trigonal HfSi5C3Ge3 [P3m1, no. 156]
functional: MACE-MPA-0 (machine-learned potential)
softest optical mode frequency at q = 0 (negative if unstable): -43.60 cm⁻¹

monoclinic Cu2BiSbS4 [P2_1/m, no. 11], +1.2% uniaxial strain along [010]
functional: GGA-PBE
energy difference ΔE with respect to the unstrained lattice: 0.575 meV atom⁻¹
σ_uniaxial (tensile > 0): 0.796 GPa

rhombohedral Sc3YAlN5 [R3m, no. 160]
functional: GGA-PBE
softest optical mode frequency at q = 0 (negative if unstable): 109.1 cm⁻¹

trigonal H2CdO2 [P-3m1, no. 164], -1.5% uniaxial strain along [0001], other dimensions held
functional: MACE-MPA-0+D3(BJ) (machine-learned potential)
remark: without LO-TO splitting
highest-frequency Γ mode without LO–TO splitting: 3714 cm⁻¹
expt.: unstrained H2CdO2 (P-3m1): highest zone-centre phonon = 3607 cm⁻¹ (powder, infrared absorption)

Bi2Sc2Se3TeS2, sheet
functional: GGA-PBEsol
remark: doubtful
EA: 5.00 eV

cubic Cs2AgAlF6 [Fm-3m, no. 225]
functional: GGA-PBEsol
calculated band gap: 3.36 eV

tetragonal ZrSiO4 [I4_1/amd, no. 141], -4.5% uniaxial strain along [110]
functional: r²SCAN
softest optical mode frequency at q = 0 (negative if unstable): 126.0 cm⁻¹
one-third of the trace of the high-frequency dielectric tensor: 3.890
isotropically averaged refractive index n(λ → ∞): 1.972
expt.: unstrained ZrSiO4 (zircon, I41/amd): electronic permittivity = 3.84 (at optical frequencies, approximate), refractive index = 1.92 (visible light)

B1 LaS, at 1 GPa
functional: rSCAN
mean atomic volume: 25.2 Å³/atom
expt.: LaS (Fm-3m) at ambient pressure: volume = 24.24 Å³/atom (diffraction)

In3B2P2As3 [R3m]
functional: MACE-MPA-0 (machine-learned potential)
remark: without LO-TO splitting
highest-frequency Γ mode without LO–TO splitting: 562 cm⁻¹

W2MoTe6, isolated sheet
functional: GGA-PBE
ionization potential: 4.74 eV

tetragonal PbCaRu2O6 [I-42m, no. 121], -3% uniaxial strain along [100]
functional: MACE-MPA-0 (machine-learned potential)
mean atomic volume: 12.2 Å³/atom

orthorhombic Fe3Pt2Ni3 [Pmmm, no. 47], +1% biaxial strain in the (010) plane
functional: GGA-PBEsol
mean density of states in a window of roughly ±0.2 eV centred on EF: 0.713 states/eV per atom
spin polarization ratio near the Fermi energy: -44.63 %
largest on-site spin moment: 2.868 μ_B
energy difference ΔE with respect to the unstrained lattice: 2.167 meV atom⁻¹
average in-plane stress (tensile positive): 2.823 GPa